DFT results

tetragonal RhIrMo2 (P4/mmm), (001) biaxial strain, ε = +1.6% by r2SCAN => cell volume per atom 14.9 Å³ per atom
W2AlC (P63/mmc), -0.75% biaxial strain in the (10-10) plane by r2SCAN+D3(BJ) => cell volume per atom 12.8 Å³ per atom
tetragonal Cd2GeSiAs4 (I-42m) by HSE06 => cell volume per atom 24.7 Å³ per atom
tetragonal Zn4Pd6TiHf (I4/mmm) by r2SCAN+D3(BJ) => cell volume per atom 14.5 Å³ per atom
SnHgSe2 (Pmmn) by LDA => cell volume per atom 26.2 Å³ per atom
tetragonal Al5P2As3 (I-4m2), at 1.5 GPa by PBEsol => cell volume per atom 21.5 Å³ per atom
trigonal Al3InN2P2 (P3m1) by MACE-MPA-0 (machine-learned potential) => cell volume per atom 16.8 Å³ per atom
2H-WSe2 (P63/mmc) by r2SCAN+D3(BJ) => cell volume per atom 20.5 Å³ per atom; vs measured: volume = 20.26 Å³/atom (diffraction)
tetragonal NbFr2SeCl5 (I4mm), +3% [001] uniaxial strain by r2SCAN+SOC => cell volume per atom 33.9 Å³ per atom
orthorhombic CuBa2 (Amm2) by MS-B86bl => cell volume per atom 44.5 Å³ per atom
rhombohedral InKC2O6 (R-3), (0001) biaxial strain, ε = +1.6% by r2SCAN+D3(BJ)-ATM => cell volume per atom 13.1 Å³ per atom
gamma-Si3N4 (Fd-3m), +4.5% uniaxial strain along [111] by GFN1-xTB (tight binding) => cell volume per atom 9.3 Å³ per atom; vs measured: unstrained Si3N4 (P63/m): volume = 10.40 Å³/atom (295 K, diffraction)